DFT results

LDA run on trigonal Si₃Sn (space group P3m1) finished: average volume per atom = 22.6 Å³/atom
PET-OMAD-S (machine-learned potential) run on rhombohedral CGe (space group R3̄m), +1.2% uniaxial strain along [0001] finished: average volume per atom = 12.3 Å³/atom
LDA run on fcc La (space group Fm3̄m) finished: average volume per atom = 32.4 Å³/atom; vs expt.: volume 37.30 Å³/atom (diffraction)
revPBE+D3(BJ) run on alpha-AlH₃, at 20 GPa finished: average volume per atom = 5.9 Å³/atom; vs expt.: AlH3 (Pnnm) at ambient pressure: volume 9.52 Å³/atom (293 K, diffraction)
SevenNet-0 (machine-learned potential) run on CaZn2Sb2 (space group P-3m1) finished: average volume per atom = 26.3 Å³/atom; vs expt.: volume 25.50 Å³/atom (diffraction)
PBE run on β-AlLi finished: average volume per atom = 16.1 Å³/atom
PET-OMAD-S (machine-learned potential) run on tetragonal BGeLiO₄ (space group I4̄), at 3 GPa finished: average volume per atom = 9.7 Å³/atom; vs expt.: BGeLiO4 (I-4) at ambient pressure: volume 9.99 Å³/atom (diffraction)
PBEsol run on rock salt OSr (space group Fm3̄m) finished: average volume per atom = 16.8 Å³/atom; vs expt.: volume 14.99 Å³/atom (diffraction)
PBEsol run on rock-salt MgS (space group Fm-3m), at 5 GPa finished: average volume per atom = 16.4 Å³/atom; vs expt.: MgS (Fm-3m) at ambient pressure: volume 17.61 Å³/atom (diffraction)
PET-OMat-S (machine-learned potential) run on B2 RuTi (space group Pm-3m) finished: average volume per atom = 14.6 Å³/atom; vs expt.: volume 14.42 Å³/atom (diffraction)
LDA run on α-W, -2% biaxial strain in the (111) plane finished: average volume per atom = 15.2 Å³/atom; vs expt.: unstrained W (Im-3m): volume 15.85 Å³/atom (298 K, diffraction)
GFN1-xTB (tight binding) run on alpha-Ti, -1.5% biaxial strain in the (0001) plane finished: average volume per atom = 18.0 Å³/atom; vs expt.: unstrained Ti (P63/mmc): volume 17.66 Å³/atom (diffraction)
PET-OMat-S (machine-learned potential) run on hexagonal AgSn₃ (space group P6̄m2) finished: average volume per atom = 25.3 Å³/atom
PBE+D3(BJ) run on cubic Na₂S, at 3 GPa finished: average volume per atom = 20.5 Å³/atom; vs expt.: Na2S (Fm-3m) at ambient pressure: volume 23.39 Å³/atom (diffraction)
r2SCAN run on ZrTiGe (space group R3m) finished: average volume per atom = 20.3 Å³/atom
PET-OMAD-S (machine-learned potential) run on cubic GeHg₂ (space group Fm3̄m) finished: average volume per atom = 23.7 Å³/atom
PBE run on cubic C₄TiZr₃ (space group Pm3̄m) finished: average volume per atom = 12.4 Å³/atom
PW91 run on rhombohedral CsF₆Sb (space group R3̄) finished: average volume per atom = 19.1 Å³/atom; vs expt.: volume 18.62 Å³/atom (diffraction)
r2SCAN run on hexagonal Lu (space group P6₃/mmc) finished: average volume per atom = 29.0 Å³/atom; vs expt.: volume 29.50 Å³/atom (diffraction)
MACE-MPA-0 (machine-learned potential) run on AgAl (space group I41/amd) finished: average volume per atom = 16.7 Å³/atom; vs expt.: AgAl (R-3m): volume 17.18 Å³/atom (diffraction)
PBEsol run on fluorite-type Ga₂Pt (space group Fm3̄m) finished: average volume per atom = 17.3 Å³/atom; vs expt.: volume 17.21 Å³/atom (diffraction)
PET-MAD-S 1.6 (machine-learned potential) run on RhCuAl2 (space group P3m1) finished: average volume per atom = 14.0 Å³/atom
r2SCAN run on hexagonal CMo₂N₂Ti (space group P6̄m2) finished: average volume per atom = 10.0 Å³/atom
r2SCAN run on Mo2CSi (space group P-6m2) finished: average volume per atom = 12.5 Å³/atom